DFT results

Compound & Space group & Case & Method & Remark & Result & measured \\
\hline
HgCd$_{2}$Mg$_{2}$Te$_{5}$ & R3m, #160 & - & PET-MAD-S 1.6 (machine-learned potential) & - & lowest optical-branch frequency at the BZ center (negative for an imaginary mode) 14.77 1/cm & - \\
Nb2TiVO8 & Cm & - & MACE-MPA-0 (machine-learned potential) & - & lowest optical-branch frequency at the BZ center (negative for an imaginary mode) -123.5 1/cm & - \\
ZnCdSe$_{2}$ & P3m1, #156 & - & SCAN & - & computed direct band gap 1.162 eV & ZnCdSe2 (alloy, F-43m): band gap = 2.1 eV (experimental value quoted from Adachi's 2009 compilation) \\
CdCl2-type nickel chloride & - & at p = 4.5 GPa & DFT-PBEsol & - & magnetization M 0.7 μ_B/atom & - \\
GaInAg$_{2}$Te$_{4}$ & Fmm2, #42 & uniaxially strained by +1.2% along [010] & PET-OMAD-S (machine-learned potential) & - & ΔE vs. the undeformed cell 0.683 meV per atom; stress along the uniaxial loading direction (positive for tension) 0.570 GPa & - \\
Si (silicon) & Pm$\bar{3}$m, #221 & - & DFT-PBEsol & doubtful & density of states within about 0.4 eV of the Fermi energy 0.436 states/eV per atom & - \\
GaTiLa$_{2}$O$_{6}$ & P4/mmm, #123 & - & r2SCAN+D3(BJ)-ATM & - & electronic density of states at the Fermi level N(E$_{F}$) 0.271 states/eV per atom; largest atomic spin magnetic moment 0.411 μ_B & - \\
In$_{2}$SeS & R3m, #160 & ε$_{biax}$ = +1.5% in the (0001) plane, all other strains zero & PET-OMAD-S+D3(BJ) (machine-learned potential) & - & ΔE vs. the undeformed cell 3.798 meV per atom; avg. in-plane stress (+ = tension) 1.508 GPa & - \\
ZrNbTi2Si4 & Pmm2 & at 5 GPa & DFT-PBEsol & - & maximum distance from Nb to its first-shell neighbors 2.856 Å; ΔV/V$_{0}$ -3.377 % & - \\
Al$_{4}$PSb$_{3}$ & Pmm2, #25 & biaxially strained by -1% in the (001) plane & HSE06@PBE & - & computed E$_{g}$ 1.2 eV & - \\
BaSrTi$_{2}$O$_{6}$ (BST50) & P4/mmm, #123 & strained +4.5% in shear between [110] and [001] & DFT-PBE & - & computed direct band gap 1.983 eV & BaSrTi2O6 (alloy, Pm-3m): smallest direct gap = 3.96 eV (film, optical transmittance) \\
ZrVC2 & R-3m & -3.6% uniaxial strain along [11-20] & DFT (LDA) & - & computed E$_{g}$ 0.0 eV & - \\
ScGe$_{2}$GaTe$_{5}$ & P3m1, #156 & using the ScGe$_{2}$SbTe$_{5}$ cell parameters & rev-vdW-DF2 & - & average nearest-neighbor distance 2.881 Å; Ga-site bond length averaged over the 6 nearest neighbours 3.006 Å & - \\
BaTaTe3 & P63/mmc & at 3 GPa & PET-OMAD-S (machine-learned potential) & - & average volume per atom 29 Å3/atom & - \\
SrSnS3 & Pnma & - & DFT-PBEsol & - & average electron effective mass 0.66 m0 & - \\
Cu3Au-type Ni$_{3}$Mn & - & biaxially strained by +0.5% in the (111) plane & PET-OMat-S (machine-learned potential) & - & ΔE vs. the undeformed cell 0.671 meV per atom; avg. in-plane stress (+ = tension) 1.896 GPa & - \\
HfTiO$_{4}$ (hafnium titanate) & Pmmm, #47 & strained +2.25% in shear between [001] and [100] & SCAN & - & computed direct band gap 2.277 eV & - \\
PtCdF$_{6}$ & R$\bar{3}$, #148 & - & DFT-PBEsol & - & cell parameter a 5.124 Å; unit-cell parameter c 14.54 Å; mass density 6.353 g/cm³; average nearest-neighbor distance 1.975 Å & a = 5.12, c = 14.62 Å (LiSbF6 type, powder), density = 6.28 g/cm³ (LiSbF6 type, powder) \\
HgCdSeTe & R3m & - & PBE+D3(BJ) & doubtful & isotropic shear modulus μ (Hill approximation) 11.28 GPa; Hill Young's modulus E$_{H}$ 31.14 GPa; single-crystal elastic constant C11 62.70 GPa; single-crystal elastic constant C12 37.17 GPa; single-crystal elastic constant C13 30.88 GPa; single-crystal elastic constant C33 66.79 GPa & - \\
Al$_{8}$NAs$_{4}$Sb$_{3}$ & P3m1, #156 & - & DFT-PBEsol & - & average volume per atom 23 Å3/atom & - \\
YNi2Si2 & I4/mmm & - & DFT-PBEsol & - & density of states within about 0.2 eV of the Fermi energy 0.610 states/eV per atom; orientationally averaged unscreened plasma frequency 5.037 eV; Drude plasma frequency for light polarized in the basal plane 4.514 eV; c-axis Drude plasma frequency 5.947 eV; ρ$_{0λ}$ averaged over transport directions 9.771 10⁻¹⁶ Ω m²; in-plane ρλ product 11.46 10⁻¹⁶ Ω m² & - \\
BiSbSe$_{3}$ & - & 2D slab & DFT (LDA) & - & conduction band minimum below the vacuum level 5.2 eV & - \\
AgLiCSe$_{3}$ & Cc, #9 & - & LAK & doubtful: it includes the strain energy of another functional's geometry & formation energy from the elements -0.1 eV atom⁻¹ & - \\
Na$_{3}$H$_{6}$PO$_{7}$ & R3, #146 & - & MACE-MPA-0 (machine-learned potential) & without LO-TO splitting & maximum zone-center phonon frequency (no LO-TO splitting) 3148 1/cm & - \\
Ga$_{2}$InSb$_{3}$ & P3m1, #156 & - & DFT (LDA) & doubtful & isotropic shear modulus μ (Hill approximation) 26.88 GPa; Hill Young's modulus E$_{H}$ 68.72 GPa; single-crystal elastic constant C11 88.86 GPa; single-crystal elastic constant C12 35.31 GPa; single-crystal elastic constant C13 28.52 GPa; single-crystal elastic constant C33 102.5 GPa & - \\
In5GaNAs5 & Cm & +1.5% uniaxial strain along [001], other dimensions held & DFT-PBEsol & - & ΔE vs. the undeformed cell 1.433 meV per atom; stress along the uniaxial loading direction (positive for tension) 1.319 GPa & - \\
NiCoW$_{2}$ & P4/mmm, #123 & using the Fe$_{2}$CoNi cell parameters & DFT-PBE & - & density of states within about 0.2 eV of the Fermi energy 1.161 states/eV per atom & - \\
ZrHfSi$_{2}$O$_{8}$ & P2, #3 & - & DFT-PBE & doubtful & direction-averaged hole mass m$_{h}$ (harmonic mean) 2.165 m0 & - \\
LiCrMn3O8 & R3m & - & DFT-r2SCAN & - & largest atomic spin magnetic moment 3.020 μ_B & - \\
MoWO$_{6}$ & P4mm, #99 & - & DFT-PBE & doubtful: the gap is so narrow that the bands may be inverted & direction-averaged hole mass m$_{h}$ (harmonic mean) 1.657 m0 & - \\
Mn4Ni3Pd & Im-3m & +3% biaxial strain in the (111) plane & DFT (LDA) & - & computed E$_{g}$ 0.0 eV & - \\
Mg2ZnO3 & P4/mmm & - & rev-vdW-DF2 & - & formation energy from the elements -2.0 eV atom⁻¹ & - \\